DFT results

Task: estimate the LDA result for Sr2Ag (I4/mmm).
Answer: average Fermi velocity 4.130 10⁵ m/s

Task: estimate the r²SCAN result for Zn6S5Te (Cm) (+2% uniaxial strain along [010], other dimensions held).
Answer: calculated Eg (direct) 1.405 eV

Task: estimate the GGA-PBEsol result for Ca2LaInN (P4/mmm).
Answer: formation energy from the elements -0.81 eV atom⁻¹

Q: What does MACE-MPA-0 (machine-learned potential) give for Cs2ZnF5 (#123) ((001) in-plane biaxial strain of +2%)?
A: The softest optical mode frequency at q = 0 (negative if unstable) is -64.01 cm⁻¹.

Q: What does PET-MAD-S 1.6 (machine-learned potential) give for HfNb3AuIn (#1) (remark: without LO-TO splitting)?
A: The top zone-centre optical mode is 213 cm⁻¹.

Q: What does r2SCAN+D3(BJ) give for ordered In0.75Ga0.25Se (#160) ((0001) in-plane biaxial strain of -1.5%)?
A: The lattice strain Δd/d0 of the (0001) planes is 1.027 %.

Q: What does PET-OMAD-S (machine-learned potential) give for AlBN2 (P-4m2)?
A: The mean atomic volume is 8.0 A^3/atom.

Task: estimate the MACE-MPA-0 (machine-learned potential) result for MgGa4 (I4/m).
Answer: bulk modulus K 45 GPa

Task: estimate the r2SCAN+D3(BJ) result for GaSnSe3 (#162) ((0001) in-plane biaxial strain of +0.75%).
Answer: energy difference ΔE with respect to the unstrained lattice 1.291 meV per atom and average in-plane stress (tensile positive) 1.028 GPa

Task: estimate the GGA-PBEsol result for Cs2Ga2Br5Cl (#1).
Answer: G_VRH 2.62 GPa, E_Hill 7.01 GPa, frequency of the highest optical mode at Γ in the computed cell 324.9 cm⁻¹, Poisson's ratio νH in the Hill approximation 0.339, polycrystalline longitudinal elastic wave velocity vl 1.703 km s⁻¹ and polycrystalline transverse sound velocity 0.841 km s⁻¹

Q: What does r2SCAN+SOC give for TiTaMo2 (#216)?
A: The calculated energy band gap is 0.00 eV.

Q: What does HISS give for MgScPdNi (#216)?
A: The DOS within ~0.2 eV of EF is 0.451 states/eV per atom, the average Fermi velocity is 7.593 10⁵ m/s, the G_VRH is 32.11 GPa, the E_Hill is 87.49 GPa, the single-crystal elastic constant C11 is 132.9 GPa and the single-crystal elastic constant C12 is 92.58 GPa.

Q: What does MS-B86bl give for Ir2Zn3 (#166)?
A: The mean atomic volume is 13.7 A^3/atom.

Q: What does GGA-PBEsol give for MgGa2SiO6 (#146)?
A: The softest optical mode frequency at q = 0 (negative if unstable) is 183.3 cm⁻¹, the relative permittivity εr (electronic contribution, averaged over directions) is 3.844, the long-wavelength refractive index n∞ averaged over polarisation directions is 1.961 and the birefringence n∥ − n⊥ relative to the optic axis is -0.027.

Experiment gives K2PtCl4 (P4/mmm) a volume of 29.23 Å³/atom (diffraction).
Q: What does PET-OMAD-S (machine-learned potential) give for K2PtCl4 (P4/mmm)?
A: The mean atomic volume is 28.5 A^3/atom.

In the lab, unstrained RhPdO2 (delafossite, R-3m) shows a highest zone-centre phonon of 664 cm⁻¹ (A1g, highest of Raman-active modes only, Raman scattering).
Q: What does PET-OMat-S (machine-learned potential) give for delafossite RhPdO2 (-2% [11-20] uniaxial strain) (remark: without LO-TO splitting)?
A: The top zone-centre optical mode is 639 cm⁻¹.

Task: estimate the HSE result for Ba2Sr2AsSbBr2 (P2/m).
Answer: mean atomic volume 38.7 A^3/atom

Task: estimate the GGA-PBEsol result for Cs2WO2F4 (#12).
Answer: static dielectric constant 12.6

Q: What does r²SCAN give for Zr4InB2Se (#187)?
A: The DOS within ~0.2 eV of EF is 0.433 states/eV per atom.

Task: estimate the evGW0@r2SCAN result for Rb2SeBr4I2 (#12).
Answer: calculated Eg (direct) 3.265 eV

Task: estimate the GGA-PBEsol result for Mn4Co3Ni (#123) (remark: without LO-TO splitting).
Answer: top zone-centre optical mode 316 cm⁻¹

Task: estimate the HSE result for In2Ga4PSb5 (#156).
Answer: formation energy from the elements -0.23 eV atom⁻¹

Q: What does RPA@r2SCAN give for Ag3InSnBi (#146)?
A: The formation energy from the elements is 0.08 eV atom⁻¹.

Task: estimate the SOGGA result for CuAgCoBr4 (#82).
Answer: highest spin moment of any atom 2.270 Bohr magnetons